First-principles data

| Crystal | Space group | Case | Theory | Remark | Result | observed |
|---|---|---|---|---|---|---|
| Ca2Pt6Si | C2/m, #12 | - | PBEsol | - | lattice constant a 9.543 Å; lattice constant b 5.531 Å; lattice constant c 6.090 Å; density 13.64 g/cm³; mean distance to the nearest neighbour 2.532 Å; β of the conventional cell 104.4 ° | - |
| C6H8N2O4S | P21/m, #11 | - | HSE06+D3 | - | lattice constant a 6.332 Å; lattice constant c 10.57 Å; density 1.563 g/cm³; mean distance to the nearest neighbour 1.145 Å; β of the conventional cell 91.22 ° | - |
| ordered Sn0.5Si6.5Pb | P-42m, #111 | - | r2SCAN | - | lattice constant a 5.664 Å; lattice constant c 11.42 Å; density 4.070 g/cm³; mean distance to the nearest neighbour 2.421 Å; shortest distance from Pb to its first shell of neighbours 2.586 Å; longest distance from Pb to its first shell of neighbours 2.602 Å | - |
| URh2Ge2 | P4/nmm, #129 | - | PBEsol | not the ground state | lattice constant a 4.129 Å; lattice constant c 10.01 Å; density 11.47 g/cm³; mean distance to the nearest neighbour 2.555 Å | - |
| HfCoGa2 | Cmcm, #63 | - | r2SCAN | - | lattice constant a 3.991 Å; lattice constant b 9.402 Å; lattice constant c 6.351 Å; density 10.51 g/cm³; mean distance to the nearest neighbour 2.467 Å; shortest distance from Co to its first shell of neighbours 2.409 Å | - |
| Ga4AlInN6 | Cmmm | -1.6% uniaxial strain along [001] | HSE06 | - | lattice constant a 4.318 Å; lattice constant b 12.79 Å; lattice constant c 4.217 Å; density 7.199 g/cm³; mean distance to the nearest neighbour 2.064 Å; shortest distance from Ga to its first shell of neighbours 2.007 Å | - |
| Sc8AsPBi6 | Immm, #71 | +1% biaxial strain in the (100) plane | r2SCAN | - | lattice constant a 8.182 Å; lattice constant b 8.427 Å; lattice constant c 11.85 Å; density 6.992 g/cm³; mean distance to the nearest neighbour 2.869 Å; shortest distance from Bi to its first shell of neighbours 2.939 Å | - |
| Ba2MgBi2 | Cmc21, #36 | -2.4% uniaxial strain along [010] | r2SCAN | - | lattice constant a 5.026 Å; lattice constant b 18.28 Å; lattice constant c 8.732 Å; density 5.935 g/cm³; mean distance to the nearest neighbour 3.186 Å; shortest distance from Mg to its first shell of neighbours 2.954 Å | - |
| BaPtGe | P213 | - | r2SCAN | - | lattice constant a 6.790 Å; density 8.593 g/cm³; mean distance to the nearest neighbour 2.693 Å | a = 6.747 Å (chiral cubic, single crystal, 300 K, x-ray diffraction) |
| MgY2HfO6 | R3, #146 | - | PBEsol | - | lattice constant a 5.521 Å; lattice constant c 14.21 Å; density 6.331 g/cm³; mean distance to the nearest neighbour 2.086 Å | - |
| In2GeS | Pmn21 | at 3 GPa | r2SCAN | - | lattice constant a 4.360 Å; lattice constant b 8.451 Å; lattice constant c 5.734 Å; density 5.256 g/cm³; mean distance to the nearest neighbour 2.558 Å; shortest distance from S to its first shell of neighbours 2.583 Å | - |
| Ca2MnBiO6 | C2/m | - | r2SCAN | - | lattice constant a 9.550 Å; lattice constant b 5.594 Å; lattice constant c 5.628 Å; density 5.869 g/cm³; mean distance to the nearest neighbour 2.032 Å; β of the conventional cell 124.1 ° | - |
| trilead tetraoxide | Pbam, #55 | at 6 GPa | HSE06 | - | lattice constant a 6.644 Å; lattice constant b 9.660 Å; lattice constant c 3.375 Å; density 10.51 g/cm³; mean distance to the nearest neighbour 2.199 Å; shortest distance from Pb to its first shell of neighbours 2.123 Å | Pb3O4 (P42/mbc) at ambient pressure: density = 9.1 g/cm³ (298 K) |
| CdSnGeO5 | C2/c, #15 | - | r2SCAN | - | lattice constant a 6.804 Å; lattice constant b 8.968 Å; lattice constant c 7.352 Å; density 6.218 g/cm³; mean distance to the nearest neighbour 1.873 Å; β of the conventional cell 114.0 ° | - |
| Al4ZrTi2O12 | R-3, #148 | - | r2SCAN | - | lattice constant a 4.880 Å; lattice constant c 27.00 Å; density 4.355 g/cm³; mean distance to the nearest neighbour 1.871 Å; shortest distance from Zr to its first shell of neighbours 2.112 Å; longest distance from Zr to its first shell of neighbours 2.112 Å | - |
| Ni3In | P63/mmc, #194 | - | r2SCAN | - | lattice constant a 5.288 Å; lattice constant c 4.185 Å; density 9.535 g/cm³; mean distance to the nearest neighbour 2.518 Å; shortest distance from Ni to its first shell of neighbours 2.475 Å; longest distance from Ni to its first shell of neighbours 2.813 Å | a = 5.332, c = 4.234 Å (γ, D0_19) |
| C4H20Cl6Ir2O6 | P-1, #2 | -1.6% biaxial strain in the (001) plane | r²SCAN+D3(BJ) | - | lattice constant a 6.985 Å; lattice constant b 7.265 Å; lattice constant c 8.680 Å; density 3.087 g/cm³; mean distance to the nearest neighbour 1.286 Å; shortest distance from H to its first shell of neighbours 0.979 Å | C4H20Cl6Ir2O6 (P-1): a = 7.144, b = 7.488, c = 8.636 Å (single crystal, 100 K, single-crystal X-ray diffraction, on the paper's own axes) |
| K6ZnCdH10 | I-42m | -1% biaxial strain in the (001) plane | r2SCAN | - | lattice constant a 7.453 Å; lattice constant c 11.49 Å; density 2.199 g/cm³; mean distance to the nearest neighbour 2.167 Å; shortest distance from H to its first shell of neighbours 1.651 Å; longest distance from H to its first shell of neighbours 2.872 Å | - |
| La4Sn2O | I4/mmm, #139 | - | r2SCAN | - | lattice constant a 4.867 Å; lattice constant c 17.65 Å; density 6.428 g/cm³; mean distance to the nearest neighbour 2.866 Å | - |
| Ru2PtPdNi4 | Pmm2 | +1% biaxial strain in the (010) plane | r2SCAN | - | lattice constant a 3.719 Å; lattice constant b 3.699 Å; lattice constant c 7.328 Å; density 12.16 g/cm³; mean distance to the nearest neighbour 2.553 Å; shortest distance from Ni to its first shell of neighbours 2.499 Å | - |
| MnPt2Ni3 | Pmmm, #47 | at 4 GPa | r2SCAN | - | lattice constant a 2.691 Å; lattice constant b 3.535 Å; lattice constant c 7.972 Å; density 13.61 g/cm³; mean distance to the nearest neighbour 2.581 Å | - |
| TiTaO4 | I-4m2 | +0.8% biaxial strain in the (001) plane | r2SCAN | - | lattice constant a 3.942 Å; lattice constant c 9.746 Å; density 6.421 g/cm³; mean distance to the nearest neighbour 1.995 Å; shortest distance from Ta to its first shell of neighbours 1.978 Å; longest distance from Ta to its first shell of neighbours 2.005 Å | - |
| Co2BiSbO6 | R-3, #148 | spins ferromagnetic | r2SCAN | - | lattice constant a 5.280 Å; lattice constant c 16.28 Å; density 6.900 g/cm³; mean distance to the nearest neighbour 2.045 Å | - |
| SrCaMgPAs | Cmc21, #36 | +2.4% biaxial strain in the (100) plane | HSE06 | - | lattice constant a 4.256 Å; lattice constant b 17.02 Å; lattice constant c 7.429 Å; density 3.183 g/cm³; mean distance to the nearest neighbour 2.779 Å; shortest distance from Mg to its first shell of neighbours 2.557 Å | - |